* tetragonal lanthanum titanium zinc germanide LaTiZnGe2 in I-4m2: DFT (PBEsol) (remark: without LO-TO splitting) ω_max(Γ) 280 1/cm
* orthorhombic silver indium fluoride Ag2InF5 in Immm: r2SCAN+D3(BJ)-ATM (remark: doubtful) harmonic average of the effective mass of holes over crystal directions 4.245 mₑ
* ZrTeHBr in R3m: rVV10 formation enthalpy -1.06 eV atom⁻¹
* monoclinic CsGeFBr2 in P2_1/m: DFT (PBEsol) mean electronic dielectric constant ε∞ 3.989, directionally averaged long-wavelength refractive index 1.997
* monoclinic TeO2 in C2, at 6 gigapascals: BEEF-vdW volume 14.2 Å3/atom [measured: TeO2 (P41212) at ambient pressure: volume = 14.66 Å³/atom (diffraction)]
* cubic IrSn2 intermetallic in Fm-3m: MACE-MPA-0 (machine-learned potential) volume 21.8 Å3/atom [measured: volume = 21.22 Å³/atom (diffraction)]
* rhombohedral rubidium tin arsenide RbSnAs in R3m: HSE06 hybrid DFT conduction-band effective mass 0.10 mₑ
* rhombohedral V3Mo2 intermetallic in R-3m, at 3 gigapascals: mBEEF volume 13.8 Å3/atom
* Mg3PBrI2 in Pm: DFT-LDA conduction-band effective mass 0.23 mₑ
* cubic ScRhCu4 intermetallic in F-43m: SOGGA volume 12.9 Å3/atom
* tetragonal indium gallium sulfide In5GaS8 in I-4, at 8 gigapascals: HISS calculated energy band gap 0.00 eV
* monoclinic PdSO4 in C2/c: DFT (PBEsol) unit cell dimension a 7.286 Å, lattice parameter b 6.389 Å, lattice parameter c 7.567 Å, ρ 3.898 g/cm³, average nearest-neighbor distance 1.577 Å, conventional-cell β 101.6 ° [measured: a = 7.84, b = 5.18, c = 7.91 Å (on the paper's own axes)]
* NaLaLi2Cl6 in R3: rev-vdW-DF2 formation enthalpy -2.20 eV atom⁻¹
* orthorhombic TlPO4 in Cmcm: DFT (PBEsol) (remark: without LO-TO splitting) ω_max(Γ) 1055 1/cm
* monoclinic In2TeS4 in C2/m, under biaxial strain of -2.25% in the (001) plane: MACE-MPA-0+D3(BJ) (machine-learned potential) volume 25.2 Å3/atom
* tetragonal zirconium palladium arsenide Zr2PdAs3 in P-4m2: HSE06 hybrid DFT formation enthalpy -0.98 eV atom⁻¹
* cubic rubidium lithium scandium chloride Rb2LiScCl6 in Fm-3m: GW (G0W0 from r2SCAN) calculated energy band gap 7.24 eV
* orthorhombic NiCu3 intermetallic in Cmmm: TM near-Fermi-level density of states (DOS, window half-width ≈ 0.2 eV) 0.533 states/eV per atom, average electron speed at the Fermi level 4.656 10⁵ m/s
* tetragonal MgBeGe2P4 in I-4, under biaxial strain of -2.4% in the (001) plane: r2SCANh volume 19.1 Å3/atom
* trigonal TiPt2S2Se4 in P3m1, under biaxial strain of -1.5% in the (0001) plane: rVV10 volume 21.2 Å3/atom
* CrVO4-type InPO4 in Cmcm: r2SCAN meta-GGA wavenumber of the lowest-lying optical phonon at the Brillouin zone centre (negative if imaginary) 80.41 1/cm, mean electronic dielectric constant ε∞ 3.086, directionally averaged long-wavelength refractive index 1.757 [measured: refractive index = 1.608 (orthorhombic, least principal value)]
* gamma-TaNO, under biaxial strain of -2.4% in the (100) plane: PET-OMAD-S (machine-learned potential) strain-induced change in total energy 16.48 meV per atom, average in-plane stress (tensile positive) -8.174 GPa
* orthorhombic Rh3AsP in I2_12_12_1, under biaxial strain of +0.8% in the (100) plane: r2SCAN meta-GGA near-Fermi-level density of states (DOS, window half-width ≈ 0.2 eV) 0.474 states/eV per atom, strain-induced change in total energy 1.851 meV per atom, average in-plane stress (tensile positive) 2.517 GPa
* cubic IrGa2 intermetallic in Fm-3m: DFT (PBEsol) (remark: without LO-TO splitting) ω_max(Γ) 189 1/cm
* Sn2HfGeP4 in Cm: r2SCAN meta-GGA calculated energy band gap 0.64 eV
* monoclinic K2GeBr4 in C2/m, under biaxial strain of -1% in the (001) plane: r2SCAN meta-GGA strain-induced change in total energy 0.645 meV per atom, average in-plane stress (tensile positive) -0.328 GPa
* tetragonal Mg2Pt intermetallic in I4/mcm: HSE06 hybrid DFT (remark: doubtful) near-Fermi-level density of states (DOS, window half-width ≈ 0.2 eV) 0.145 states/eV per atom
* NiO2 in P63mc, +0.75% biaxial strain in the (0001) plane: HSE06+D3 (remark: doubtful: two programs disagree under rVV10) lattice parameter c 9.082 Å
* cubic magnesium zinc sulfide MgZn3S4 in P-43m: r2SCAN meta-GGA calculated energy band gap 2.94 eV [measured: Zn0.75Mg0.25S (alloy, P63mc): band gap = 3.95 eV (film, 300 K, optical transmission)]
* trigonal hafnium zirconium tin selenide HfZrSnSe6 in P312, under biaxial strain of -1.5% in the (0001) plane: PET-OMat-S+D3(BJ) (machine-learned potential) wavenumber of the lowest-lying optical phonon at the Brillouin zone centre (negative if imaginary) 43.61 1/cm
* 1T-PdS2 in P-3m1: r2SCAN+rVV10 volume 17.5 Å3/atom [measured: PdS2 (Pbca): volume = 18.99 Å³/atom (diffraction)]
* tetragonal BiAlO2S in P4mm: DFT (PBEsol) (remark: without LO-TO splitting) ω_max(Γ) 572 1/cm